Computed values

Task: estimate the r2SCAN+rVV10 result for Li<sub>3</sub>CuO<sub>2</sub>F<sub>2</sub> in C2/m.
Answer: calculated band-gap energy 0.92 eV

Task: estimate the HSE06+D3 result for ZnPtW<sub>2</sub>S<sub>8</sub> in P4<sub>2</sub>/mcm.
Answer: calculated band-gap energy 1.77 eV

Q: What does DD-r2SCANH give for LaNdAl<sub>2</sub>O<sub>6</sub> in R32 (remark: 4f levels left out)?
A: The calculated band-gap energy is 6.50 eV.

Task: estimate the HSE06 hybrid DFT result for Ba2Te7O16 in P1.
Answer: calculated band-gap energy 3.30 eV

Q: What does HSE06+D3 give for scandium(III) telluride in Immm (remark: without spin-orbit coupling)?
A: The calculated band-gap energy is 0.29 eV.

When AgBr (Fm-3m) is measured, the band gap is 2.5 eV (powder, UV-vis diffuse reflectance).
Task: estimate the r2SCAN+rVV10 result for silver bromide in P4/nmm.
Answer: calculated band-gap energy 1.50 eV

Task: estimate the HSE06 hybrid DFT result for (PH<sub>4</sub>)Cl·3HF in R3.
Answer: calculated band-gap energy 7.04 eV

Task: estimate the HSE06 hybrid DFT result for Ba<sub>3</sub>Pb<sub>3</sub>TiNb<sub>4</sub>O<sub>18</sub> in R3m.
Answer: calculated band-gap energy 3.73 eV

Task: estimate the HSE06 hybrid DFT result for CsCdTe<sub>2</sub> in P2<sub>1</sub>/c.
Answer: calculated band-gap energy 0.00 eV

Q: What does HSE06 hybrid DFT give for Mg6GeO8 in Fm-3m?
A: The calculated band-gap energy is 6.18 eV.

Task: estimate the HSE06 hybrid DFT result for Mg<sub>19</sub>BeSe<sub>20</sub> in P3m1.
Answer: calculated band-gap energy 0.80 eV

Task: estimate the HSE06 hybrid DFT result for Ge<sub>2</sub>Si<sub>3</sub>As in R-3m.
Answer: calculated band-gap energy 0.81 eV

Q: What does HSE06 hybrid DFT give for ordered Mg<sub>0.75</sub>Hg<sub>0.25</sub>Te in I-42m?
A: The calculated band-gap energy is 2.30 eV.

Q: What does HSE06 hybrid DFT give for LiMg<sub>2</sub>InS<sub>4</sub> in P2/m?
A: The calculated band-gap energy is 1.25 eV.

Task: estimate the HSE06 hybrid DFT result for GdSiBO<sub>5</sub> in P2<sub>1</sub>/c.
Answer: calculated band-gap energy 7.09 eV

Task: estimate the HSE06 hybrid DFT result for Na<sub>2</sub>LiTaNb<sub>2</sub>O<sub>6</sub> in P6<sub>3</sub>/mmc.
Answer: calculated band-gap energy 2.26 eV

Q: What does r2SCAN meta-GGA give for Mg<sub>5</sub>In<sub>6</sub> in C2/m?
A: The calculated band-gap energy is 0.00 eV.

Measurements on As2Te3 (C2/m) find a band gap of 1.0 eV (298 K).
Task: estimate the HSE06+D3 result for arsenic telluride in C2/m.
Answer: calculated band-gap energy 0.55 eV

Q: What does r2SCAN+rVV10 give for ordered In<sub>1.25</sub>Ga<sub>0.75</sub>Te<sub>5</sub> in I-4?
A: The calculated band-gap energy is 1.19 eV.

Q: What does r2SCAN+rVV10 give for GaIrSe<sub>3</sub> in R3m?
A: The calculated band-gap energy is 0.84 eV.

Experiment gives TiO2 (P42/mnm) a band gap of 3.0 eV (rutile).
Task: estimate the r2SCANh result for rutile titanium dioxide.
Answer: calculated band-gap energy 3.10 eV

Task: estimate the DD-r2SCANH with spin-orbit coupling result for NaSrCdAlS<sub>4</sub> in Pc.
Answer: calculated band-gap energy 4.57 eV

Q: What does DFT (PBEsol) give for Zr<sub>2</sub>NbC<sub>2</sub>N in Immm?
A: The calculated band-gap energy is 0.00 eV.

When MgTe (phase not stated) is measured, the band gap is 3.49 eV.
Q: What does r2SCAN+rVV10 give for magnesium telluride in P6<sub>3</sub>/mmc?
A: The calculated band-gap energy is 1.41 eV.